Simulation summary

| crystal | space group | system | functional | remark | highest zone-center phonon [cm-1] | experimental value |
|---|---|---|---|---|---|---|
| alpha-KHF2 | I4/mcm, tetragonal | under uniaxial strain of +0.75% in the [100] direction | PBE | without LO-TO splitting | 1511 | unstrained KHF2 (I4/mcm): highest zone-centre phonon 1450 cm⁻¹ (infrared absorption between 90 and 293 K) |
| Ni3PtSiGe3 | Pm, monoclinic | - | SevenNet-0 (machine-learned potential) | without LO-TO splitting | 301 | - |
| ZnMgO2 | P3m1, trigonal | [1-100]–[11-20] shear strain: +3% | rigid-ion Morse (force field) | without LO-TO splitting | 637 | - |
| rock-salt AgBr | - | - | PBEsol | without LO-TO splitting | 87 | highest zone-centre phonon 79 cm⁻¹ (290 K, far-infrared reflection) |